Ca1 Ge2 O5 in P1̄, -1.5% uniaxial strain along [010] by PET-OMAD-S+D3(BJ) (machine-learned potential) -> volume per atom 11.2 Å^3/atom [experimental value: unstrained Ca1 Ge2 O5 (P-1): volume = 11.35 Å³/atom (diffraction)]
C1 Hf1 Mo2 N2 in P3̄m1 by PBEsol -> electronic DOS in a window of about ±0.2 eV centered on the Fermi energy 0.500 states/eV per atom
GeS, sheet by PET-OMat-S (machine-learned potential) -> mean 2D Young's modulus 52.34 N/m
Co1 Cu3 in Pmmm by PET-OMat-S (machine-learned potential) -> volume per atom 11.6 Å^3/atom
L11 NiCu in R3̄m by PBE (remark: doubtful) -> electronic DOS in a window of about ±0.2 eV centered on the Fermi energy 0.879 states/eV per atom, spin polarization near the Fermi level -29.68 %, largest single-site spin moment (m_max) 0.216 μB
O4 Si1 Sn1 in I4₁md by LDA -> min. optical phonon freq. at Γ (imag. as negative) 147.7 cm⁻¹, mean electronic dielectric constant ε∞ 3.939, directionally averaged long-wavelength refractive index 1.985, double refraction (ne − no) 0.082
CsCoNiF6 in Imma by PBE+U -> volume per atom 15.7 Å^3/atom
As2 Ge1 Pb1, 2D sheet, on the lattice of PbSiAs2 by rSCAN (remark: doubtful) -> E_vac − E_VBM 3.96 eV
Fe1 Pd2 Pt1 in Fm3̄m by PBE -> net magnetization 0.98 μB/atom
Pb1 Se1 Sn1 Te1 in R3m by r2SCAN -> computed smallest valence-to-conduction band gap at the same k-point 0.455 eV
TaNbAl6 in Cmmm by PBEsol -> heat of formation -0.38 eV/atom
zinc-blende CdSe by rSCAN -> volume per atom 28.7 Å^3/atom [experimental value: CdSe (P63mc): volume = 28.05 Å³/atom (diffraction)]
Hf1 Ni2 Sb1 in P6₃/mmc by PBEsol -> computed E_gap 0.00 eV
La1 Te6 Y1, 2D sheet, +3% biaxial strain in its plane by rSCAN (remark: doubtful) -> electronic DOS in a window of about ±0.2 eV centered on the Fermi energy 0.263 states/eV per atom
rock-salt PbSe in Fm3̄m by PET-OMat-S (machine-learned potential) -> volume per atom 30.0 Å^3/atom [experimental value: volume = 28.45 Å³/atom (120 K, diffraction)]
Hf1 O4 Ti1 in P4̄m2 by HSE06 -> computed E_gap 3.85 eV [experimental value: Hf1 O4 Ti1 (orthorhombic, Pbcn): optical gap = 3.42 eV (film, as deposited, indirect allowed transition, XPS Hf:Ti 0.48:0.52, optical absorption)]